Calculated properties

With r2SCAN+D3(BJ), we obtain for TiPtO4 [C2/m] an average volume per atom of 11.6 Å³/atom. With DFT-r2SCAN, we obtain for CrHgO2 [R-3m] an average volume per atom of 13.3 Å³/atom. Calculations on V₂Nb₂O₇ [C2/m] with DFT-r2SCAN yield an average volume per atom of 13.7 Å³/atom. With rigid-ion Morse (force field), we obtain for triclinic CaGe₂O₅ ((001) plane strained biaxially by -1.5%) (remark: doubtful) an average volume per atom of 11.6 Å³/atom. Experimentally, unstrained CaGe2O5 (P-1) has a volume of 11.35 Å³/atom (diffraction).